formula, space group, case, observed, theory, remark, highest zone-center phonon [cm-1]
defect chalcopyrite HgGa2S4, I-4, +1.5% biaxial strain in the (001) plane, -, PBEsol, without LO-TO splitting, 353
C6Si5Sn, "P3m1, trigonal", -, -, PET-OMat-S (machine-learned potential), without LO-TO splitting, 919
HgPbS2, "R-3m, rhombohedral", -, -, LDA, without LO-TO splitting, 242
MoNTi, "P3m1, trigonal", -, -, SevenNet-l3i5 (machine-learned potential), without LO-TO splitting, 542
ordered Mg0.5Cd0.5S0.5Se0.5, "R3m, rhombohedral", -, -, PET-OMat-S (machine-learned potential), without LO-TO splitting, 323
Al2CuNi, "P4/mmm, tetragonal", biaxially strained by +1.2% in the (001) plane, -, PW91, without LO-TO splitting, 356
ordered CoGe0.25Si0.75, "R3, rhombohedral", -, -, GFN1-xTB (tight binding), without LO-TO splitting, 411
NTi, -, uniaxial strain ∥ [001]: -1.5%, -, GFN1-xTB (tight binding), without LO-TO splitting, 322
rock-salt CrN, -, -, "CrN (Fm-3m): highest zone-centre phonon 403 cm⁻¹ (film, 300 K, far-infrared ellipsometry)", LAK, not the ground state; without LO-TO splitting, 134
ordered Si1.5Ge0.5C, "I-4m2, tetragonal", -, -, PET-OMAD-S (machine-learned potential), without LO-TO splitting, 734
AsB4GaP4, "R3m, rhombohedral", -, -, PBEsol, without LO-TO splitting, 765
ordered Ga0.75Al0.25N, "R-3m, rhombohedral", -, -, PBEsol, without LO-TO splitting, 709
GeSiW, "I4mm, tetragonal", pressurized to 12 GPa, -, PBEsol, without LO-TO splitting, 397
fluorite-type NiSi2, -, uniaxial strain ∥ [001]: +1.5%, -, PET-MAD-S 1.6 (machine-learned potential), without LO-TO splitting, 335
AlAsPTl, "R3m, rhombohedral", -, -, PBEsol+D3, without LO-TO splitting, 423
Ir2RhTa, "P4/mmm, tetragonal", -, -, PBEsol, without LO-TO splitting, 214